Computed values

In the lab, Ag3AsO4 (P-43n) shows a volume of 14.31 Å³/atom (diffraction). DFT (r2SCAN) predicts that silver(I) arsenate (Ag3AsO4) (P-43n, No. 218) has a volume of 14.5 Å³ per atom.
HSE06+D3 predicts that Y3MgNi2Bi4 (R3m) has a net moment of 0.00 μB per atom.
r²SCAN+rVV10 predicts that (CH4)3(S6) (R3, No. 146) has a density of 1.42 g/cm³, an energy above competing phases of 20 meV/atom and a cohesive energy of 3.48 eV/atom.
DFT (r2SCAN) predicts that LiSmS2 (C2/m, No. 12) has an electronic permittivity by r2SCAN of 5.75.
DFT (r2SCAN) predicts that Ca5Ga2 (C2/c, No. 15) has a volume of 32.7 Å³ per atom.
r²SCAN+rVV10 gives CsRbTe (F-43m, No. 216) a bulk modulus of 13 GPa.
DFT (r2SCAN) predicts that Dy5Cr(BO3)6 (P-3) has a density of 5.98 g/cm³ and an energy above competing phases of 41 meV/atom.
DFT (r2SCAN) predicts that LuIn3O6 (Ia-3, No. 206) has a shear modulus of 64 GPa and a Young's modulus of 169 GPa.